Simulation summary

r2SCAN predicts that TiSiO4 (Cmmm) (+4.5% shear, axes [010] and [001]) has a lowest optical phonon at the zone centre (negative if imaginary) of 151.1 cm⁻¹, a mean lattice thermal conductivity at 300 K of 26.21 W/(m K) and a mean lattice thermal conductivity at 300 K with a single isotope of each element of 26.42 W/(m K).
r2SCAN predicts that ordered Al0.25Ga0.75Y (P4/mmm) has a density of states within about 0.2 eV of the Fermi level of 0.380 states/eV per atom.
HSE06 predicts that Rb2SeCl4IBr (I4mm) (+2.4% (110) biaxial strain, out-of-plane dimension fixed) has a calculated smallest direct gap of 2.891 eV.
HISS gives CdZn3Se3Te (R3m) an electron effective mass of 0.14 m_e.
PBEsol predicts that ordered Sn0.5Ge0.5O2 (I-4m2) (under 20 GPa pressure) (remark: without LO-TO splitting) has a highest zone-center phonon of 901 cm-1.
r2SCAN gives ordered BeSe0.75S0.25 (Amm2) a highest zone-centre vibration of the computed cell of 579.4 cm⁻¹ and an energy of mixing from BeS and BeSe in the P42/mnm structure of 10.62 meV/atom.
HSE12s gives BeCd3Se2Te2 (Pmm2) a volume of 29 Å³/atom.
r2SCAN gives Li2Pb2Se3 (C2/m) an electron effective mass of 0.25 m_e.
PBEsol predicts that Ir5In (P-62m) has a volume of 15 Å³/atom.
PBEsol predicts that LaNiCuGa (R3m) has a lowest optical phonon at the zone centre (negative if imaginary) of 85.74 cm⁻¹.
SCAN+rVV10 predicts that Fe2Si (P-3m1) (+0.75% shear strain between [0001] and [11-20]) (remark: doubtful) has a magnetic moment of 0.7 μB/atom.
PBEsol gives Cs6AgAuO2 (P-6m2) a calculated band gap of 1.5 eV.
PBEsol gives RhIn6 (P4/mmm) a lowest optical phonon at the zone centre (negative if imaginary) of 33.32 cm⁻¹.
PBEsol predicts that CaCd2As2 (P-3m1) has a volume of 23 Å³/atom. Experimentally, it has a volume of 23.99 Å³/atom (diffraction).
PET-MAD-S 1.6 (machine-learned potential) predicts that BaAu3Si (Pm-3m) has a lowest optical phonon at the zone centre (negative if imaginary) of -65.02 cm⁻¹.
PBEsol+DMFT predicts that TiGe3C4 (P3m1) (same cell size and shape as TiSi3C4) has a largest lasting moment of a d shell in the paramagnet of 0.000 μB and a largest instantaneous moment of a d shell of 1.471 μB.
SCAN0 predicts that Cd2Hg2SeTe3 (P3m1) has a calculated smallest direct gap of 1.020 eV.
PBEsol gives BaIrGe (P4/nmm) (-3% biaxial strain in the (001) plane) a volume of 27 Å³/atom.
HSE06 gives CuHg2InSe4 (I-4) (+1% (001) biaxial strain, out-of-plane dimension fixed) a calculated smallest direct gap of 0.246 eV, an energy relative to the unstrained cell of 1.951 meV/atom and a mean in-plane stress, positive in tension of 1.131 GPa.
PET-OMat-S (machine-learned potential) gives Ir2PtRhAl2 (P4mm) a volume of 14 Å³/atom.
rVV10 predicts that ordered In0.5Al0.5Te (Cm) has an electron effective mass of 0.28 m_e.
r2SCAN predicts that BeZn2SSe2 (Imm2) has a density of 4.618 g/cm³, a mean distance to the nearest neighbour of 2.306 Å, a lattice constant a of 3.798 Å, a lattice constant b of 3.817 Å, a lattice constant c of 16.36 Å and a mean distance from the Be site to its 4 nearest neighbours of 2.231 Å.
r2SCAN gives NaTl3Br4 (Cmmm) (+3% uniaxial strain along [010], other dimensions held) a mean distance to the nearest neighbour of 3.216 Å, a shortest distance from Na to its first shell of neighbours of 3.129 Å and a longest distance from Na to its first shell of neighbours of 3.198 Å.
PBEsol predicts that CsYIn2I4Br2 (P1) (uniaxial strain ε = +2% along [001]) (remark: without LO-TO splitting) has a highest zone-center phonon of 176 cm-1.
r2SCAN+SOC gives NbIr7 (Fm-3m) a density of states within about 0.2 eV of the Fermi level of 0.761 states/eV per atom.
r2SCAN gives BaCaSe2 (R-3m) (on the lattice of BaCaTe2) a mean distance to the nearest neighbour of 3.316 Å and a mean distance from the Se site to its 6 nearest neighbours of 3.366 Å.
LDA+SOC gives Co4Ni (Immm) a magnetic moment of 1.4 μB/atom.
r2SCAN gives TiV6Ga (Amm2) a density of 6.347 g/cm³, a mean distance to the nearest neighbour of 2.547 Å, a lattice constant a of 3.067 Å, a lattice constant b of 8.392 Å, a lattice constant c of 8.604 Å and a mean distance from the V site to its 14 nearest neighbours of 2.785 Å.
HSE06 gives ordered AlP0.5Sb0.5 (R3m) (+2.4% equibiaxial strain in (0001)) a calculated band gap of 0.9 eV.
PBEsol gives AgAuCdSiS4 (I-4) an electron effective mass of 0.12 m_e.
PBEsol gives MgSnZn2Te4 (C2/m) a volume of 25 Å³/atom.
r2SCAN gives CaZrF6 (R-3) (same cell size and shape as CaTiF6) (remark: without LO-TO splitting) a highest zone-center phonon of 624 cm-1. As measured, unstrained CaZrF6 (Fm-3m) has a highest zone-centre phonon of 637 cm⁻¹ (powder, 295 K, micro-Raman).